Simulation summary

Compound; Symmetry; Case; expt.; Functional; Volume [Å³/atom]
greenockite (cadmium monosulfide); -; -; volume = 25.12 Å³/atom (diffraction); PBE+D3(BJ); 25.0
lithium nitrate; R3m; -; -; r2SCAN; 11.0
4H-carborundum; -; (0001) biaxial strain, ε = -2.4%; unstrained SiC (R3m): volume = 10.36 Å³/atom (diffraction); PBE; 10.1
PbBi2TiO6; R3; -; -; LDA+U; 14.6
cubic mercury difluoride; -; -; volume = 14.17 Å³/atom (diffraction); PBEsol; 14.2
Ti2Sn3S5Se5; P3m1; -; -; rev-vdW-DF2; 23.2
AgCuNiAl; F-43m; -; -; PBE; 13.6
AgCu3O2; R-3m; -; -; PBEsol; 13.8
Li3Pb; Fm-3m; -; volume = 18.69 Å³/atom (diffraction); PBE; 18.8
ZnSn3; P6_3/mmc; -; -; PBE+D3; 25.2
strontium titanium trioxide; P4mm; external pressure of 15 GPa; SrTiO3 (Pm-3m) at ambient pressure: volume = 11.85 Å³/atom (diffraction); PET-OMat-S (machine-learned potential); 11.4
barium silicide; P6/mmm; -; volume = 26.87 Å³/atom (diffraction); PET-MAD-S 1.6 (machine-learned potential); 25.0